Computed values

r²SCAN+U gives NiTcO3 [R-3, no. 148] a density of 6.51 g/cm³.
r²SCAN+rVV10 predicts that CsRbO [Pnma] has a density of 4.67 g/cm³, an energy above competing phases of 10 meV/atom and a cohesive energy of 2.63 eV/atom.
BEEF-vdW against the same mixture predicts that NaLiLu2O4 [Pmma] (compare: mixture) has an energy in BEEF-vdW above the mixture of its competing phases of 26 meV per atom.
PBEsol gives CsZr2V3O12 [R-3c, no. 167] a density of 3.55 g/cm³.
HSE06 under pressure (with r²SCAN's cells and pressures) gives Ga6P7H3 [R3] a least direct HSE06 gap's slope with the logarithm of the volume of -7.09 eV.
r²SCAN+U gives LiFePdF6 [P312] an energy of formation of -2.3 eV/atom.
r2SCAN predicts that ScPt6Be3 [P6_3mc, no. 186] has a net moment of 0.0 μB/atom.
r2SCAN gives anti-CdI2-type W2C a volume of 12 Å³/atom.
r2SCAN predicts that half-Heusler TaCoSn has a density of 11.48 g/cm³, an energy above competing phases of -110 meV/atom and a cohesive energy of 5.56 eV/atom.
QSGW with the vertex gives SeS [C2, no. 5] a band gap by QSGW with the vertex of 2.58 eV and a least direct gap by QSGW with the vertex of 2.81 eV.
r2SCAN predicts that Mg2Mn3Ni8Sn3 [Pm-3m, no. 221] has a lead of parallel spins with both orders on one structure of 36.1 meV per magnetic atom, a change of the lead of parallel spins for each 1% more volume of -0.50 meV per magnetic atom, an excess volume of parallel spins over the opposed order of -0.08 % and a size of the moments with parallel spins over that in the opposed order of 1.03.
r2SCAN predicts that Be11C4N2 [Amm2] has a density of 2.43 g/cm³ and a cohesive energy of 5.32 eV/atom.
r2SCAN gives Sr2RuH6 [Fm-3m, no. 225] a volume of 12 Å³/atom. Measurements on it find a volume of 12.19 Å³/atom (diffraction).
r2SCAN predicts that Ru3Ga2Ge3 [P-4n2, no. 118] has an energy of formation of -0.4 eV/atom.
r²SCAN+U predicts that Rb2FeF6 [I4/mmm] (remark: the magnetic order is undecided) has a largest atomic moment of 3.29 μB, a magnetisation of 0.30 T and a lead of parallel spins over the best other order of 0.0 meV per magnetic atom.
DD-r²SCANH with spin-orbit coupling gives WZ InP a calculated band gap of 1.6 eV. Experimentally, InP (P63mc) has a band gap of 1.42 eV (nanostructure, 300 K, photoluminescence).
r2SCAN gives Ce4Ni15Al5 [Cmmm, no. 65] a volume of 14 Å³/atom.
PBEsol+U+V predicts that Fe3TiO6 [P1, no. 1] (element: Fe) has a mean U by linear response of 6.59 eV, a mean V to the ligands by linear response of 1.01 eV and a d share of the valence-band top by PBEsol+U+V of 29 %.
r2SCAN gives AlB2-type HfB2 [P6/mmm, no. 191] a volume of 10 Å³/atom. In experiments on it, the volume is 9.90 Å³/atom (diffraction).
r2SCAN predicts that BaUO4 [I41/a] has an energy of formation of -3.2 eV/atom. When BaUO4 (Pbcm) is measured, the formation enthalpy is -1988 kJ/mol.
r²SCAN+rVV10 gives Mg2TiO3(TeO3) [R-3, no. 148] a net moment of 0.0 μB/atom.
HSE06 gives CsRb3O2 [R-3m, no. 166] a calculated least direct gap of 1.96 eV, a density of 3.68 g/cm³ and an energy above competing phases of 12 meV/atom.
rev-vdW-DF2 gives PbO [Pmn21] a net moment of 0.0 μB/atom.
r2SCAN gives NaNO3 [P6_3/mmc, no. 194] a volume of 15 Å³/atom. Measurements on NaNO3 (R-3c) find a volume of 12.48 Å³/atom (293 K, diffraction).
r²SCAN+U gives LiCrVF6 [P-31c] an energy of formation of -3.1 eV/atom.
r²SCAN+rVV10 gives Mg8Zr2As3Se7 [R3m, no. 160] (treated as non-magnetic) a density of 4.72 g/cm³, a cohesive energy of 4.08 eV/atom and a states at Fermi level of 0.12 per eV per atom.
r2SCAN gives RbBa2Nb3O10 [Amm2, no. 38] a density of 5.43 g/cm³, an energy above competing phases of 39 meV/atom and a cohesive energy of 6.29 eV/atom.
r2SCAN gives EuTa4C2N3 [P6_3mc, no. 186] a volume of 12 Å³/atom.
r2SCAN predicts that LiMnN [P21/c] has a density of 4.10 g/cm³, a cohesive energy of 3.79 eV/atom and a states at Fermi level of 0.06 per eV per atom.
r2SCAN gives K2Zn2W3O12 [C2, no. 5] a net moment of 0.0 μB/atom.
r²SCAN+rVV10 gives Sc2CF2 [R-3m, no. 166] a volume of 14 Å³/atom.
r²SCAN+D4 predicts that BiSbTeSe2 [R3m, no. 160] has an energy of formation of -0.3 eV/atom.